Calculated properties

r2SCAN+U predicts that Al7CrO10(OH)4 (P21, monoclinic) has an E_f of -2.8 eV atom⁻¹.
DFT (r2SCAN) gives vanadium beryllium nitride (V3BeN) (Cmcm, orthorhombic) an E_f of -0.8 eV atom⁻¹.
DFT (r2SCAN) gives potassium radium copper oxide (KRa2CuO4) (I4/mmm, tetragonal) an E_f of -1.9 eV atom⁻¹.
DFT (r2SCAN) gives MgFe2O4 (Imma) a highest magnetic moment on any atom of 3.79 μ_B, a μ_0M_s of 0.00 T and a magnetic energy difference ΔE = E_other − EFM (lowest-energy other order) of -315.9 meV per magnetic atom. As measured, MgFe2O4 (Fd-3m) has a saturation magnetisation of 0.145 T (298 K). As measured, MgFe2O4 (spinel, Fd-3m) has an ordered moment of 3.89 μB (for Fe, Fe3+ on tetrahedral A site, 14 mol% Mg on A sites, neutron diffraction).
DFT (r2SCAN) gives Lu4Ag4O9 (Pm) a V/N of 15 Å3/atom.
r2SCANh predicts that cubic perovskite caesium tantalate has an E_f of -2.6 eV atom⁻¹.
DFT (r2SCAN) gives cesium scandium tin selenide (CsScSnSe3) (Cmcm, orthorhombic) an E_f of -1.3 eV atom⁻¹.
DFT (r2SCAN) predicts that KGaH4 (Cmcm) has a net Bader charge of hydrogen of -0.48 e.
DFT (PBE) gives potassium nickel telluride (KNi2Te3) (P-3m1, trigonal) a V/N of 29 Å3/atom.
DFT (r2SCAN) predicts that CsKNiAs2 (Cmcm) has a computed Eg of 0.6 eV.
DFT (r2SCAN) predicts that Ni3TeO6 (R3) has a highest magnetic moment on any atom of 1.64 μ_B, a μ_0M_s of 0.23 T and a magnetic energy difference ΔE = E_other − EFM (lowest-energy other order) of -17 meV per magnetic atom. Measurements on it find an ordered moment of 2.03 μB (for Ni, neutron powder diffraction).
r2SCAN+rVV10 gives rubidium zinc arsenide (RbZn4As3) (R-3m, rhombohedral) a modulus of elasticity in shear of 30 GPa and a Young's modulus of 75 GPa.
r2SCAN+U predicts that potassium chromium zirconium oxide (KCrZr2O6) (P2/m, monoclinic) has an E_f of -3.1 eV atom⁻¹.
DFT (r2SCAN) gives Ra2LaBiO6 (I4/m) a net magnetic moment μ of 0.0 Bohr magnetons per atom.
DFT (PBE) predicts that rubidium gadolinium gold oxide (RbGd2AuO5) (P4/mbm, tetragonal) has an E_f of -2.2 eV atom⁻¹.
DFT (r2SCAN) gives lanthanum ruthenium arsenide (LaRu2As2) (I4/mmm, tetragonal) (nonmagnetic calculation) a modulus of elasticity in shear of 56 GPa and a Young's modulus of 144 GPa.
DFT (r2SCAN) predicts that PmPd2Cu3 (Imm2) has a N(EF) divided by the mean N(E) on the emptier side of 0.61 and an average density of states on the emptier side of 0.43 per eV per atom.
DFT (r2SCAN) gives cesium technetium iodide (Cs2TcI6) (Fm-3m, cubic) a highest magnetic moment on any atom of 2.40 μ_B, a μ_0M_s of 0.00 T and a magnetic energy difference ΔE = E_other − EFM (lowest-energy other order) of -8 meV per magnetic atom.
DFT (r2SCAN) predicts that intermetallic TiRh2Be (Fm-3m, cubic) has a net magnetic moment μ of 0.0 Bohr magnetons per atom.
a learned potential, on a structure that the potential relaxed and DFT didn't predicts that NiN2H6Cl2 (Cm, monoclinic) has a volume after relaxation with a machine-learning interatomic potential instead of DFT of 10.86 Å3/atom, an energy of formation ΔEf from a machine-learned interatomic potential at the geometry optimized with that potential rather than DFT of -0.583 eV atom⁻¹ and a MLIP energy above competing phases (MLIP-relaxed structure, no DFT relaxation) of 45 meV per atom.
r2SCAN+U+rVV10 gives CsTi2ICl4 (Cmmm, orthorhombic) an E_f of -1.8 eV atom⁻¹.
DFT (PBE) predicts that beryllium aluminum vanadium oxide (BeAlVO4) (C2/m, monoclinic) has a density of 4.00 g cm⁻³, an energy above the convex hull of competing phases of 123 meV per atom, an atomisation energy per atom of 6.12 eV atom⁻¹ and a density of states at the Fermi level of 0.27 per eV per atom.
DFT (r2SCAN) gives lithium technetium oxide (Li6Tc4O17) (R-3, rhombohedral) a V/N of 15 Å3/atom.
DFT (PBE) gives CrO(OH) (chromium oxide hydroxide) (Pnma, orthorhombic) a V/N of 8 Å3/atom. Measurements on CrO(OH) (Pmn21) find a volume of 7.82 Å³/atom (diffraction).
DFT (r2SCAN) predicts that intermetallic ZrCrAl (Cmcm, orthorhombic) has a highest magnetic moment on any atom of 2.94 μ_B, a μ_0M_s of 0.00 T, an abs((N_↑ − N_↓)/(N_↑ + N_↓)) at EF of 0.0 % and a magnetic energy difference ΔE = E_other − EFM (lowest-energy other order) of -226 meV per magnetic atom.
r2SCAN+U predicts that LiFe(TeO3)2 (P3, trigonal) has a V/N of 14 Å3/atom.
r2SCAN+U, with Eu²⁺ and U = 5 eV predicts that intermetallic Eu2Pd5Au (P4/mmm, tetragonal) has a position of the lowest unoccupied 4f level (r2SCAN+U) of 9.4 eV and a top of the occupied 4f states (r2SCAN+U) of -0.5 eV.
DFT (r2SCAN) predicts that lithium neptunium oxide (Li4NpO5) (I4/m, tetragonal) has a bulk modulus K of 91 GPa.
r2SCAN+rVV10 predicts that ThMn2AsN (Cmcm, orthorhombic) has a highest magnetic moment on any atom of 3.84 μ_B, a μ_0M_s of 0.02 T, an abs((N_↑ − N_↓)/(N_↑ + N_↓)) at EF of 58 % and a magnetic energy difference ΔE = E_other − EFM (lowest-energy other order) of -137 meV per magnetic atom.
r2SCAN+U, with Yb²⁺ and U = 5 eV predicts that lithium ytterbium antimonide (LiYbSb) (F-43m, cubic) (U: 5, valence: 2) has an Eg (r2SCAN+U, 4f electrons included) of 1.54 eV.
r2SCAN+U gives CuVF7 (P21/m) a density of 3.25 g cm⁻³ and an energy above the convex hull of competing phases of 45 meV per atom.
DFT (r2SCAN) predicts that LiCrSiO4 (Imma) has a V/N of 9 Å3/atom.